Computed values

Formula & Symmetry & System & Method & Remark & Result & measured \\
\hline
CaPtGe2 & R-3m, rhombohedral & on the lattice of BaPtGe2 & HSE06 & - & mean density of states in a window of roughly ±0.2 eV centred on EF 0.255 states/eV per atom; average Fermi velocity 8.879 10⁵ m/s & - \\
Fe2Al3Si & Fd-3m & - & LDA & doubtful: it includes the strain energy of another functional's geometry & enthalpy of formation -0.53 eV/atom & - \\
Co2Pt7 & P-31m, trigonal & - & r²SCAN & doubtful: it includes the strain energy of another functional's geometry & enthalpy of formation -0.09 eV/atom & - \\
Ga7N2P2As3 & Cm, monoclinic & - & RS-DDH & - & theoretical energy gap 0.87 eV & - \\
ordered Cd0.6Hg0.4S0.8Se0.2 & Imm2, orthorhombic & - & PBEsol & - & mean density of states in a window of roughly ±0.2 eV centred on EF 0.318 states/eV per atom & - \\
Nb4GaC2P & P-6m2, hexagonal & at 1.5 GPa & PBEsol & - & V/N 13.7 Å^3/atom & - \\
ordered Zr0.75Ti0.25O2 & P-43m, cubic & -1.2% biaxial strain in the (001) plane & PBEsol & - & theoretical energy gap 3.39 eV & - \\
ordered Si0.3Ge0.7 & I-4m2, tetragonal & +1.6% uniaxial strain along [100] & PBEsol & - & energy relative to the unstrained structure 2.207 meV per atom; uniaxial normal stress (compression negative) 2.090 GPa & - \\
Co6N & P-31m, trigonal & no spin & WC & doubtful: it includes the strain energy of another functional's geometry & energy difference ΔE relative to the calculation started from ferromagnetic (FM) order 127.0 meV per Co atom & - \\
In4AlN3As2 & Cm, monoclinic & - & HISS & - & mean density of states in a window of roughly ±0.2 eV centred on EF 0.037 states/eV per atom & - \\
CaNiBr6 & R-3, rhombohedral & - & PBEsol & - & K0 32 GPa & - \\
C13H11Br2N2Sb & Cm, monoclinic & - & r²SCAN & doubtful: two programs disagree under PBEsol & lattice parameter along the a axis 8.018 angstrom; c-axis lattice parameter 5.747 angstrom & a = 7.781, b = 16.546, c = 5.573 Å (single crystal, 120 K, single-crystal X-ray diffraction, on the paper's own axes) \\
WMnSe4 & C2/m, monoclinic & - & rev-vdW-DF2 & - & magnetization M 0.33 μB per atom & - \\
NbNi2 & P63/mmc & - & r²SCAN & - & V/N 12.7 Å^3/atom & - \\
alpha-PbO & P4/nmm & +6.75% shear strain between [100] and [001] & rVV10 & - & electron effective mass 0.32 mₑ & - \\
Al4N2PAs & Cm, monoclinic & on the lattice of Ga4N2PAs & WC & - & mean density of states in a window of roughly ±0.2 eV centred on EF 0.087 states/eV per atom & - \\
WMoRuCo5 & C2, monoclinic & -0.8% uniaxial strain along [010] & HSE06 & - & theoretical energy gap 0.00 eV & - \\
Ta4V5 & I4/mmm, tetragonal & - & PBEsol & - & mean density of states in a window of roughly ±0.2 eV centred on EF 1.503 states/eV per atom; arithmetic mean of the Voigt and Reuss shear moduli 47.52 GPa; modulus of elasticity (Hill average) 132.1 GPa; C11 282.1 GPa; C12 161.2 GPa; C13 154.7 GPa & - \\
Ag3AlF8 & C222, orthorhombic & +1% uniaxial strain along [100] & r²SCAN & - & maximum distance from F to its first-shell neighbors 2.108 angstrom; average transverse strain -0.287 % & - \\
GdAgS2 & R-3m, rhombohedral & - & PBEsol & - & orientationally averaged effective hole mass (harmonic average) 0.293 mₑ & - \\
SrAg4Sn & F-43m & - & PBEsol & - & lowest ω_opt(Γ) (< 0 if imaginary) 44.61 cm-1 & - \\
Ni3Ag2In & C2 & at 5 GPa & r²SCAN & - & V/N 13.8 Å^3/atom & - \\
rock salt strontium monoxide & Fm-3m, cubic & - & HSE06 & - & theoretical energy gap 4.75 eV & band gap 5.9 eV (rock-salt) \\
IrAlO4 & I41md, tetragonal & at 5 GPa & r²SCAN & - & reflectance at 589 nm 27.11 %; index of refraction at 589 nm 2.272; Im(ñ) at 589 nm 1.328; index of refraction at 193 nm 2.341; Im(ñ) at 193 nm 0.892 & - \\
AlB6Sb7 & R3, rhombohedral & - & r²SCAN & - & enthalpy of formation 0.32 eV/atom & - \\
ordered In0.2Sc0.8N & R-3m, rhombohedral & - & PBEsol & - & V/N 11.5 Å^3/atom & - \\
RbMnSe2 & C2/c, monoclinic & - & SevenNet-0 (machine-learned potential) & - & arithmetic mean of the Voigt and Reuss shear moduli 4.82 GPa; modulus of elasticity (Hill average) 12.48 GPa; highest zone-center phonon frequency of the computed cell 248.2 cm-1; Poisson's ratio νH in the Hill approximation 0.294; vL (polycrystal) 2.060 km s⁻¹; aggregate shear-wave velocity VS 1.113 km s⁻¹ & - \\
BaScSiF & P4/nmm, tetragonal & - & PBEsol & - & V/N 24.2 Å^3/atom & - \\
K2In2S3Te & C2 & +2% biaxial strain in the (010) plane & HSE06 & - & maximum distance from Te to its first-shell neighbors 2.815 angstrom; εzz (z normal to the (010) plane) -1.494 % & - \\
Sc2RuPt & Fm-3m, cubic & - & LDA & - & mean density of states in a window of roughly ±0.2 eV centred on EF 0.316 states/eV per atom; average Fermi velocity 5.149 10⁵ m/s & - \\
In4NP2As & Pm & - & PBEsol & - & theoretical energy gap 0.00 eV & - \\
LaMgGeI & R-3m, rhombohedral & - & HSE06+D3(BJ) & - & theoretical lowest direct band-gap energy E_dir 1.518 eV & - \\